crystal	space group	lab value	theory	remark	ΔE$_{f}$ [eV atom⁻¹]
Ca$_{2}$YZn$_{3}$	P4/mmm	-	PET-MAD-S 1.6 (machine-learned potential)	-	-0.3
YRhAu$_{2}$	P4/mmm	-	optB86b-vdW	-	-0.7
Hf2Ti3N4	P-3m1	-	r2SCAN+SOC	-	-1.7
HfTaNbSi$_{6}$	P2	-	r²SCAN	-	-0.5
TaNbCN	P-3m1	-	r²SCAN	-	-0.7
RhNiCu	P4mm	-	SevenNet-0 (machine-learned potential)	-	0.1
BeLi2Cl4	I-42m	BeLi2Cl4 (phase not stated): formation enthalpy -1320 kJ/mol (298 K)	GGA-PBEsol	-	-1.7
YPdGa2Al4	P4/mmm	-	GGA-PBEsol	-	-0.6
In4BP5	R3m	-	PET-OMAD-S (machine-learned potential)	-	0.0
In$_{4}$PBiSb$_{2}$	R3m	-	HSE	doubtful: it includes the strain energy of another functional's geometry	-0.2
Sc$_{2}$AsPO$_{6}$	R3m	-	MACE-MPA-0 (machine-learned potential)	-	-2.6
SbRh3	Pm-3m	-	RPA@r2SCAN	-	-0.3
chalcopyrite cadmium germanium arsenide	-	formation enthalpy -64.8 kJ/mol	r²SCAN	-	-0.2
SnCo$_{3}$Ge$_{2}$	P6/mmm	-	HSE	-	0.0
lithium hexafluorostannate	P$\bar{3}$1m	-	RPA@r2SCAN	-	-2.9
ScAuZn$_{2}$	Fm$\bar{3}$m	-	r2SCAN+SOC	-	-0.5
titanite-type CaAlSiO$_{4}$F	-	formation enthalpy -3.541 eV/atom (298.15 K, thermodynamic retrieval using the calorimetric entropy)	mBEEF	-	-3.5
Na$_{2}$HfZr$_{3}$N$_{6}$	Cm	-	SOGGA	doubtful: it includes the strain energy of another functional's geometry	-1.5
LiScRhAs	F$\bar{4}$3m	-	HSE	-	-1.0
CsLiSe	P4/nmm	-	PET-OMat-S (machine-learned potential)	-	-1.2
LaAg$_{3}$Zn	Cm	-	BEEF-vdW	-	-0.2
LaPd2Ga	R-3m	-	HSE	-	-1.0
GdSc4	I4/mmm	-	r²SCAN	-	0.1
Cd$_{2}$Zn$_{2}$SeTe$_{3}$	Pmm2	-	DFT-LDA	-	-0.4